Calculated properties

| Compound | Symmetry | Case | Functional | Remark | Magnetic moment [μB/atom] | measured |
|---|---|---|---|---|---|---|
| orthorhombic lead iron tantalate | Pmm2, #25 | - | mBEEF | not the ground state | 0.50 | - |
| rhombohedral La₂NiO₁₂Sr₂W₂ | R-3m, #166 | at 20 GPa | r2SCAN | - | 0.11 | La2NiO12Sr2W2 (R-3) at ambient pressure: saturation moment per atom 0.1016 μB (powder, 2 K, SQUID saturation magnetization) |